First-principles data

DFT-PBEsol run on M'-type yttrium tantalate finished: volume per atom = 12.1 Å³/atom; vs measured: volume 12.22 Å³/atom (diffraction)